r2SCAN meta-GGA gives a random alloy of In1.792Ga0.208O3 [R-3c] a volume of 12.4 Å³/atom. r2SCAN meta-GGA gives a disordered solid solution of Cu₂ZnGe₀.₃₇₅Sn₀.₆₂₅S₄ [I4̄2m] a volume of 19.3 Å³/atom. r²SCAN+rVV10 predicts that a disordered solid solution of Mo(S₀.₂₄₃Se₀.₇₅₇)₂ [R3m] has a volume of 20.1 Å³/atom. r2SCAN meta-GGA gives a disordered solid solution of Mn₀.₂₃₃Zn₀.₇₆₇Ni [Pm3̄m] (remark: The cell didn't keep the structure that is given, since it was strained by 9%, so its values are those of a distorted form) a volume of 11.7 Å³/atom. r²SCAN+U predicts that a random alloy of V0.5Ti0.5O2 [Pnma] has a volume of 11.1 Å³/atom. r²SCAN+rVV10 gives a disordered solid solution of SnSTe (Te fraction 0.9) [Pnma] a volume of 31.6 Å³/atom. r²SCAN+rVV10 gives Ce₂LiBr₆ [C2/m] a volume of 30.8 Å³/atom. r²SCAN+rVV10 gives a random alloy of B0.625Ga0.375N [P63/mmc] (remark: The cell didn't keep the structure that is given, since its atoms moved up to 1.1 Å from their sites, so its values are those of a distorted form) a volume of 10.2 Å³/atom. r2SCAN meta-GGA gives IrBi₆O₁₂ [R3̄] a volume of 15.2 Å³/atom. r2SCAN meta-GGA gives a random alloy of BaMgAgGe2 [I4/mmm] a volume of 23.8 Å³/atom. r²SCAN+rVV10 predicts that MoVTe₄ [Cm] has a volume of 24.9 Å³/atom. r2SCAN meta-GGA gives a disordered solid solution of (Hf₀.₇₅Zr₀.₂₅)₂CuSb₃ [P4̄m2] a volume of 21.8 Å³/atom. r²SCAN+U gives Cr₂NiO₄ [Ima2] a volume of 10.3 Å³/atom. In the lab, Cr2NiO4 (I41/amd) shows a volume of 10.07 Å³/atom (diffraction). r2SCAN meta-GGA predicts that a disordered solid solution of ZrFeSi₀.₂₅P₀.₇₅ [Pnma] has a volume of 14.8 Å³/atom. r2SCAN meta-GGA gives a disordered solid solution of Cu₁.₅Ag₁.₅PSe₄ [Pmn2₁] a volume of 22.5 Å³/atom. r2SCAN meta-GGA predicts that a disordered solid solution of Co₂Mn₀.₅Ti₀.₅Sn [Fm3̄m] has a volume of 13.6 Å³/atom. r2SCAN meta-GGA predicts that SnGeO₄ [Cmmm] has a volume of 10.7 Å³/atom. r2SCAN meta-GGA predicts that Hf3NbC4 [R-3m] has a volume of 12.2 Å³/atom. r2SCAN meta-GGA gives a disordered solid solution of Sc₀.₅Y₀.₅Ge [Cmcm] a volume of 20.9 Å³/atom. r2SCAN meta-GGA predicts that a disordered solid solution of (In₀.₂₅Sc₀.₇₅)₂O₃ [Ia3̄] has a volume of 12.2 Å³/atom. r2SCAN meta-GGA predicts that a disordered solid solution of Nb₀.₇₅V₀.₂₅As₂ [C2/m] has a volume of 17.7 Å³/atom. r2SCAN meta-GGA gives ZnAg₂SiO₄ [Pc] a volume of 13.0 Å³/atom. In the lab, it shows a volume of 12.98 Å³/atom (diffraction). r2SCAN meta-GGA gives SnRhLa [P6̄2m] a volume of 23.0 Å³/atom. r²SCAN+rVV10 predicts that a disordered solid solution of Ge(Se₀.₆₂₅S₀.₃₇₅)₂ [I4̄2d] has a volume of 25.7 Å³/atom. r2SCAN meta-GGA predicts that a disordered solid solution of Gd₀.₇₅Ho₀.₂₅TaO₄ [P2/c] has a volume of 12.5 Å³/atom. r2SCAN meta-GGA gives a random alloy of Cu2HgSiSe2S2 [Pmn21] a volume of 20.8 Å³/atom. r2SCAN meta-GGA gives CuBa₂O₃ [Immm] a volume of 17.0 Å³/atom. r2SCAN meta-GGA gives a disordered solid solution of Nb₃Te₀.₇₅Bi₀.₂₅ [Pm3̄n] a volume of 18.5 Å³/atom. r²SCAN+U predicts that LuV2O6 [P-1] has a volume of 11.7 Å³/atom. r2SCAN meta-GGA gives a disordered solid solution of Cu₂Hg₀.₇₅Mn₀.₂₅SnS₄ [I4̄2m] a volume of 21.1 Å³/atom. r2SCAN meta-GGA gives a disordered solid solution of GaPAs (As fraction 0.25) [P6₃mc] a volume of 20.8 Å³/atom. r2SCAN meta-GGA predicts that a disordered solid solution of Nb₀.₂₃₃Ni₀.₇₆₇B [Cmcm] (remark: The cell didn't keep the structure that is given, since its atoms moved up to 1.1 Å from their sites, so its values are those of a distorted form) has a volume of 8.9 Å³/atom.